Simulation summary

marcasite-type OsN2 was studied in MS-B86bl, where its calculated band gap E_g equals 0.00 eV.
Within BEEF-vdW, Ti2C [I4_1/amd] is found to have a calculated band gap E_g of 0.00 eV.
CdHgSe2 [P-4m2] (3 + 3 superlattice) was studied in HSE06 hybrid DFT, where its calculated band gap E_g equals 0.25 eV.
Within DFT-LDA, MnCoN2 [P-4m2] (1 + 1 superlattice) is found to have a calculated band gap E_g of 0.00 eV.
Within DFT-LDA, Ta2AsP [Imm2] (1 + 1 superlattice) is found to have a calculated band gap E_g of 0.00 eV.
Within DFT (PBEsol), In2Se2TeS [C2/m] (2 + 2 superlattice) is found to have a calculated band gap E_g of 0.00 eV.
InGaP2 [P3m1] (3 + 3 superlattice) was studied in HSE06 hybrid DFT, where its calculated band gap E_g equals 1.38 eV. In the lab, InGaP2 (phase not stated) shows a band gap of 1.83 eV (p-type).
BaSrO2 [P-3m1] (2 + 2 superlattice) was studied in LDA (VWN), where its calculated band gap E_g equals 2.59 eV.
Within HSE06 hybrid DFT, ZrTiSi2O8 [Pmma] (2 + 2 superlattice) is found to have a calculated band gap E_g of 4.24 eV.
Within HSE12s, Ca6SnGeO2 [P4/mmm] (1 + 1 superlattice) is found to have a calculated band gap E_g of 0.43 eV.
VRh [Cmmm] was studied in vdW-DF-cx, where its calculated band gap E_g equals 0.00 eV.
Within rVV10, TiMoS2Se2 [P3m1] is found to have a calculated band gap E_g of 0.00 eV.
Within HSE06+D3, a two-dimensional crystal of LaFI2 (two layers, parallel, I over La) is found to have a calculated band gap E_g of 3.80 eV.
Within TPSS, Y3ZnN [P4/mmm] is found to have a calculated band gap E_g of 0.00 eV.
wolframite-type InVO4 was studied in HSE06 hybrid DFT, where its calculated band gap E_g equals 3.11 eV.
Within r2SCAN meta-GGA, Ti4Co [I4/m] is found to have a calculated band gap E_g of 0.00 eV.
Cu3AsS4 [P-43m] was studied in HSE06 hybrid DFT, where its calculated band gap E_g equals 0.00 eV. In the lab, Cu3AsS4 (Pmn21) shows a band gap of 1.36 eV.
cubic TiS2 [Fd-3m] was studied in HSE06 hybrid DFT, where its calculated band gap E_g equals 0.25 eV. Experimentally, TiS2 (P-3m1) has a band gap of 0.2 eV (approximate, degenerate semiconductor).
LaPtGe2 [Cmcm] was studied in HSE06 hybrid DFT, where its calculated band gap E_g equals 0.00 eV.
Within r2SCAN meta-GGA, chalcopyrite ZnSiP2 [I-42d] is found to have a calculated band gap E_g of 1.57 eV. Experiment gives it a band gap of 2.07 eV (chalcopyrite, pseudodirect).
LaAg2In2 [I4/mmm] was studied in HSE06 hybrid DFT, where its calculated band gap E_g equals 0.00 eV.
Within HSE03, Sr2Ag2Pd2ZnGe3 [P2] (2 + 2 superlattice) is found to have a calculated band gap E_g of 0.00 eV.
RbK2Cu3P2 [R-3m] was studied in DFT (PBEsol), where its calculated band gap E_g equals 1.17 eV.
TaSbRh6 [P4/mmm] (2 + 2 superlattice) was studied in HSE06 hybrid DFT, where its calculated band gap E_g equals 0.00 eV.
Within HSE06 hybrid DFT, Mg2CoCd3 [R-3m] is found to have a calculated band gap E_g of 0.00 eV.
Within HSE12s, In8TeSeS2 [Pmm2] (2 + 2 superlattice) is found to have a calculated band gap E_g of 0.00 eV.
hexagonal Gd2O3 was studied in r2SCAN meta-GGA, where its calculated band gap E_g equals 4.14 eV. In the lab, Gd2O3 (bixbyite, Ia-3) shows a band gap of 5.3 eV.
La2CoNi [P-3m1] (3 + 3 superlattice) was studied in DFT (PBEsol), where its calculated band gap E_g equals 0.00 eV.
Within BLYP, ZnSnGePBi [P1] is found to have a calculated band gap E_g of 0.00 eV.
ScAlTe3 [Pmm2] (2 + 2 superlattice) was studied in WC, where its calculated band gap E_g equals 1.00 eV.
TiRh3 [Pm-3m] was studied in r2SCAN meta-GGA, where its calculated band gap E_g equals 0.00 eV. In the lab, it shows a band gap of 0 eV (a metal, no gap).
Within HSE06 hybrid DFT, Zr4In2AlGa [Cmmm] (2 + 2 superlattice) is found to have a calculated band gap E_g of 0.00 eV.